Computed values

According to DD-RSH-CAM, MgCaSe2 (No. 160) has a calculated band gap of 3.4 eV.
According to PBEsol+D3(BJ), Ga4TeS3H4 (No. 1) (remark: doubtful: it relaxed to a cell whose proportions differ from the given one's by over 8%) has a formation energy from the elements of -0.4 eV per atom.
According to PET-MAD-S 1.6+D3(BJ) (machine-learned potential), ordered Sr0.75Ca0.25Se2 (No. 3) (+1.6% [001] uniaxial strain) has an energy difference ΔE with respect to the unstrained lattice of 0.550 meV/atom and a uniaxial stress (tension positive) of 0.391 GPa.
At the r2SCAN level, PtIrMo (No. 107) shows a ρ of 17.91 g cm⁻³, a mean NN distance of 2.690 angstrom, a length of lattice vector a of 2.762 angstrom, a unit cell dimension c of 11.75 angstrom and a ⟨d_NN⟩ (Ir site, 12-fold coordination) of 2.761 angstrom.
According to r2SCAN, Al4NiCuRh6 (No. 139) (under biaxial strain of -1.5% in the (100) plane) has a lowest zone-center optical phonon frequency (negative if imaginary) of 83.46 cm⁻¹.
At the HSE06 level, Al3GaSb3As (No. 25) (under biaxial strain of +1.5% in the (100) plane) shows a calculated band gap of 1.1 eV.
According to GFN1-xTB (tight binding), rock salt indium phosphide (under biaxial strain of -1% in the (110) plane) has a lowest zone-center optical phonon frequency (negative if imaginary) of 235.2 cm⁻¹.
According to PBEsol, Pd3Mo (No. 25) has an electronic DOS in a window of about ±0.2 eV centered on the Fermi energy of 1.120 states/eV per atom, an avg. Fermi velocity v_F of 3.010 10⁵ m/s, an arithmetic mean of the Voigt and Reuss shear moduli of 73.83 GPa, a VRH Young's modulus of 200.5 GPa, a polarization-averaged intraband plasma energy of 4.994 eV and a ρ × λ (directional average) of 7.073 10⁻¹⁶ Ω m².
At the rVV10 level, Hf3S2Se3Te (P3m1) shows a length of lattice vector a of 3.777 angstrom, a unit cell dimension c of 18.64 angstrom, a ρ of 6.955 g cm⁻³ and a mean NN distance of 2.668 angstrom.
According to MS-PBEl, YPtAuAg (I-4m2) (-0.5% uniaxial strain along [001]) has a V/N of 19 Å³/atom.
According to r²SCAN+D3(BJ)-ATM, BeK2Rb2P2 (No. 160) has a static relative permittivity of 8.
At the r²SCAN+D3(BJ)-ATM level, Zr3Ca2O8 (No. 12) shows an electron effective mass of 1.10 m_e.
According to HISS+SOC, Al2Ni3PdHf2 (No. 115) has a calculated band gap of 0.0 eV.
At the HSE06 level, rock-salt ZrC (Fm-3m) (+1% uniaxial strain along [111]) shows a calculated band gap of 0.0 eV.
According to MACE-MPA-0 (machine-learned potential), RuNiSrGe2 (No. 119) has an arithmetic mean of the Voigt and Reuss shear moduli of 38.92 GPa, a VRH Young's modulus of 97.97 GPa, a stiffness matrix element C11 of 127.7 GPa, a stiffness matrix element C12 of 31.97 GPa, a stiffness matrix element C13 of 51.51 GPa and a stiffness matrix element C33 of 86.96 GPa.
According to PBEsol on HSE06 bands + spin-orbit coupling, SnSrSe2 (No. 166) has a one-third of the trace of the electron mobility tensor at 300 K of 105.6 cm²/Vs, an electron mobility perpendicular to the c axis at 300 K of 125.7 cm²/Vs, a 300 K electron mobility along the crystallographic c-axis of 65.42 cm²/Vs, an isotropically averaged hole mobility (T = 300 K) of 61.71 cm²/Vs, a μ_h (⊥ c, 300 K) of 57.93 cm²/Vs and a c-axis hole mobility at 300 K of 69.28 cm²/Vs.
At the PBEsol+DMFT level, PtSnTiSe6 (No. 156) shows a largest local d moment surviving at long times in the paramagnet of 0.041 μ_B and a largest unscreened (instantaneous) d-shell local moment of 1.451 μ_B.
At the PBEsol level, dicobalt boride (Co2B) (No. 140) shows an electronic DOS in a window of about ±0.4 eV centered on the Fermi energy of 1.061 states/eV per atom, a near-E_F spin polarization of -47.30 % and a maximum site-projected spin moment of 0.950 μ_B. Experiment gives Co2B (I4/mcm) an ordered moment of 0.764 μB (for Co, saturation magnetization).
According to r²SCAN+D4, Mg2S3O (P21) has a mean high-frequency relative permittivity of 5.113 and a directionally averaged long-wavelength refractive index of 2.261.
At the LDA level, La2O2ClI (No. 99) (remark: doubtful: it relaxed to a cell whose proportions differ from the given one's by over 8%) shows a V/N of 22 Å³/atom.
According to PET-OMat-S (machine-learned potential), Ga2AlIn2N5 (R3m) has a V/N of 13 Å³/atom.
According to r2SCAN, Hg2GeSiAs4 (I-4) has a formation energy from the elements of 0.0 eV per atom.
According to PET-OMAD-S+D3(BJ) (machine-learned potential), AuAg3Se2 (No. 155) has a lowest zone-center optical phonon frequency (negative if imaginary) of -34.58 cm⁻¹.
According to SevenNet-l3i5 (machine-learned potential), CrNb5 (No. 65) (under biaxial strain of -3.6% in the (010) plane) has a lowest zone-center optical phonon frequency (negative if imaginary) of 87.61 cm⁻¹.
At the r²SCAN+D3(BJ) level, HfSiS4 (No. 141) shows a hole effective mass (harmonic mean over directions) of 0.956 m_e.
At the HSE06 level, MgScGa2 (P4/mmm) shows a calculated band gap of 0.0 eV.
At the r2SCAN level, RbHI2 (No. 140) shows a lowest zone-center optical phonon frequency (negative if imaginary) of 23.15 cm⁻¹, a mean high-frequency relative permittivity of 3.178, a directionally averaged long-wavelength refractive index of 1.783 and a signed birefringence (n_ε − n_ω) of -0.246.
According to HSE06, VW2Mo5 (I4/mmm) has a lowest zone-center optical phonon frequency (negative if imaginary) of 145.4 cm⁻¹.
At the r2SCAN level, Ba2Rh (P63mc) shows an electrical resistivity at 300 K of 67 μΩ-cm.
At the PET-OMat-S (machine-learned potential) level, AlAuNiZr (No. 164) shows a lowest zone-center optical phonon frequency (negative if imaginary) of 83.16 cm⁻¹.
At the LAK level, Hf2Ta3Rh (R-3m) (remark: doubtful: it includes the strain energy of another functional's geometry) shows a formation energy from the elements of -0.3 eV per atom.
According to vdW-DF3-opt1, 1T-HfSe2 (P-3m1) (+1.6% uniaxial strain along [1-100], other dimensions held) has a calculated band gap of 0.4 eV. Experiment gives unstrained HfSe2 (P-3m1) a band gap of 1.24 eV (300 K, transmittance and thermoreflectance).